Simulation summary

## Ti₂Si₃C₅ in P3m1, No. 156
OFR2 results
volume per atom: 11 A^3/atom

## zinc blende boron monophosphide in F4̄3m, No. 216
WC results
volume per atom: 12 A^3/atom
measured: volume 11.77 Å³/atom (diffraction)